crystal	symmetry	measured	theory	result
Y3La5As8	R-3m	-	r²SCAN+rVV10	permittivity at 633 nm (ε1) 8.2; permittivity at 633 nm (ε2) 9.1
KScSn2Cl8	P-1	-	r²SCAN+rVV10	calculated least direct gap with spin-orbit coupling 3.38 eV
Ba2CdSi2O7	P-421m	-	DFT-r2SCAN	electrons per atom (filled shells, O 2p) 5.3; band centre from the valence band top (filled shells, O 2p) -2.06 eV
GaPt5Mn2	Pbam	-	DFT-r2SCAN	states at the Fermi level per eV per atom of its element (Mn 3d) 0.20; states at the Fermi level per eV per atom of its element (Pt 5d) 0.35; states at the Fermi level per eV per atom of its element (Ga 4s) 0.034; states at the Fermi level per eV per atom of its element (Ga 4p) 0.24
CuLaPI	R-3m	-	r²SCAN+rVV10	calculated band gap 1.00 eV
AlZn2Mg	Cmcm	-	DFT-r2SCAN	field gradient Vzz (Mg) 0.54 ×10²¹ V/m²; field gradient's asymmetry (Mg) 0.57; quadrupole coupling size (Mg) 2.58 MHz; highest NQR line (Mg) 0.733 MHz; field gradient Vzz (Zn) -3.18 ×10²¹ V/m²; field gradient's asymmetry (Zn) 0.06
Rb8Sb2Se	Immm	-	r²SCAN+rVV10	volume 42.7 Å³/atom
Sc4B3C4	Cmmm	-	DFT-r2SCAN	unscreened plasma energy of free electrons 3.54 eV; least unscreened plasma energy over polarisations 2.47 eV; lowest plasmon 12.09 eV; sunlight absorbed by an opaque piece 58 %; daylight through a 10 nm film 43 %; width of hyperbolic range 0.00 eV
MnGeB2O6	R-3	-	r²SCAN+U	electron mass (in the ab plane) 0.57 m_e; electron mass (along c) 2.9 m_e
V8NbTi3	R3m	-	DFT-r2SCAN	field gradient Vzz (Nb) -2.19 ×10²¹ V/m²; field gradient's asymmetry (Nb) 0.00; quadrupole coupling size (Nb) 17.0 MHz; highest NQR line (Nb) 2.83 MHz
IrLa6Se3S2	C2/m	-	r²SCAN+rVV10	absorption of a small sphere in water (400 to 700 nm) 16 μm²/μm³; absorption of a small sphere in water (700 to 1350 nm) 18 μm²/μm³
BaFeGa3	Pm-3m	-	DFT-r2SCAN	mean Bader basin volume (Ba) 26.0 Å³; mean Bader basin volume (Fe) 14.9 Å³; mean Bader basin volume (Ga) 21.8 Å³
RuYb	Pm-3m	-	DFT-HSE06	calculated band gap 0.00 eV
HgSeCl	P-1	-	r²SCAN + SOC	valence spin splitting 0.00 meV; valence spin splitting coefficient α 0.00 eV Å; conduction spin splitting 0.00 meV; conduction spin splitting coefficient α 0.00 eV Å
ZnCuP	R3m	-	DFT-r2SCAN	colour CIELAB (L*) 70; colour CIELAB (a*) -1; colour CIELAB (b*) -6; colour CIELAB (C*) 7
TiTeS	P21/m	-	r²SCAN+rVV10	states at Fermi level with spin-orbit coupling 0.24 per eV per atom
Ge5TeSe4	C2/m	-	DFT-r2SCAN	band centre from the valence band top (filled shells, Te 5p) -3.61 eV; electrons per atom (filled shells, Se 4p) 4.3; band centre from the valence band top (filled shells, Se 4p) -3.76 eV
CrSeS	P6_3mc	-	DFT-r2SCAN	mean spins with what they induce (Cr) 1.48 μB
Bi2NiMnO6	P21/c	Bi2NiMnO6 (C2): Curie temperature 140 K (bulk), Curie-Weiss temperature 140 K (roughly, from the magnetic susceptibility, on a polycrystal)	r²SCAN+U	Curie temperature 147 K; mean field temperature 216 K; Curie Weiss temperature 201 K; magnon bandwidth 99 meV; spin wave stiffness 90 meV Å²; exchange stiffness 1.6 pJ/m
CoFeB2	Amm2	-	DFT-r2SCAN	magnetic moment 0.00 μB/atom
C10H18N2O7Zn	P-1	-	r²SCAN+rVV10	bulk over shear modulus 2.84; longitudinal sound speed 4.64 km/s; transverse sound speed 2.27 km/s; mean sound speed 2.55 km/s; Debye temperature 370 K; minimum lattice thermal conductivity 1.2 W/(m K)
IrYSi3	I4mm	-	DFT-r2SCAN	interband ε2 (0.5 eV) 25; interband ε2 (0.75 eV) 27; interband ε2 (1 eV) 34; interband ε2 (1.25 eV) 24; interband ε2 (1.5 eV) 25; interband ε2 (2 eV) 24
Ba2Au3Sn5	C2/c	-	DFT-r2SCAN	electrons per atom (filled shells, Sn 5p) 3.0; band centre from the Fermi level (filled shells, Sn 5p) -2.98 eV
WVTi2	F-43m	-	DFT-r2SCAN	reflectance (450 nm) 50 %; reflectance (550 nm) 51 %; reflectance (633 nm) 54 %; reflectance (650 nm) 55 %